DFT (LDA) predicts that In$_{2}$ScYN$_{4}$ (Cm) (-2% (100) biaxial strain) has a V/N of 12.1 Å3/atom.
PET-OMAD-S (machine-learned potential) predicts that Ru$_{2}$Pt$_{2}$GeSi$_{3}$ (Pm) (-3% (001) biaxial strain) has a V/N of 13.8 Å3/atom.
PET-OMat-S (machine-learned potential) gives C40 Sn$_{2}$Hf (-1.2% (0001) biaxial strain) a V/N of 22.4 Å3/atom.
PET-OMAD-S (machine-learned potential) predicts that PdPtGe$_{2}$ (Pmc2$_{1}$) (uniaxial strain ∥ [001]: +2%) has a V/N of 16.0 Å3/atom.
DFT-PBE gives InZn$_{2}$CuSe$_{4}$ (I$\bar{4}$2m) (at 2 GPa) a V/N of 23.7 Å3/atom.
DFT (LDA) predicts that elemental tantalum (Ta) (Im$\bar{3}$m) has a V/N of 17.1 Å3/atom. Measurements on it find a volume of 18.06 Å³/atom (diffraction).
PET-OMat-S (machine-learned potential) predicts that Ni$_{2}$PdIrSi$_{2}$Ge$_{2}$ (Pm) (+0.75% (001) biaxial strain) has a V/N of 14.4 Å3/atom.
DFT-r2SCAN predicts that Zn3Cd (I4/mmm) has a V/N of 16.3 Å3/atom.
DFT-PBEsol gives cubic Heusler GaMnNi$_{2}$ a V/N of 11.7 Å3/atom.
DFT-PBEsol gives NiFeSr$_{2}$O$_{6}$ (Fm$\bar{3}$m) a V/N of 10.8 Å3/atom.
DFT-PBE gives Hf$_{2}$BiKO$_{6}$ (Amm2) a V/N of 14.4 Å3/atom.
DFT-PBEsol gives Mg6ZnO7 (R-3m) (+2% uniaxial strain along [11-20]) a V/N of 9.5 Å3/atom.
PET-MAD-S 1.6 (machine-learned potential) gives SnAg (P4/mmm) a V/N of 21.6 Å3/atom.
DFT-PBE predicts that AsTe (Fm$\bar{3}$m) (uniaxial strain ∥ [111]: +1.6%) has a V/N of 26.0 Å3/atom.
DFT-PBEsol predicts that ZrSi$_{3}$C$_{2}$Ge$_{2}$ (R3m) (at 5 GPa) has a V/N of 14.3 Å3/atom.
DFT-PBEsol gives BiScNa$_{2}$Sb (P4/nmm) (at 0.5 GPa) a V/N of 29.6 Å3/atom.
DFT-PBEsol predicts that cubic perovskite barium zirconium oxide has a V/N of 14.9 Å3/atom. Measurements on it find a volume of 14.73 Å³/atom (diffraction).
MACE-MPA-0 (machine-learned potential) gives AlNi$_{2}$Ag (P3m1) (-1.2% (10$\bar{1}$0) biaxial strain) a V/N of 13.5 Å3/atom.
DFT-PBE gives In (Im-3m) a V/N of 28.0 Å3/atom. In experiments on In (I4/mmm), the volume is 26.14 Å³/atom (diffraction).
r2SCAN+D3(BJ) gives MoWNb$_{2}$Se$_{8}$ (Pmm2) (uniaxial strain ∥ [001]: -1.5%) a V/N of 21.0 Å3/atom.
PBE+D3(BJ) predicts that ZrVS4 (P-6m2) has a V/N of 19.0 Å3/atom.
DFT-PBEsol predicts that In$_{8}$IrLa$_{2}$ (P4/mmm) has a V/N of 24.4 Å3/atom. Measurements on it find a volume of 24.79 Å³/atom (293 K, diffraction).
DFT-PBEsol predicts that Mg$_{14}$LiSbO$_{16}$ (P4/mmm) (+1.5% (110) biaxial strain) has a V/N of 10.0 Å3/atom.
DFT-PBEsol predicts that CaZn2NSb (Pmmm) has a V/N of 17.5 Å3/atom.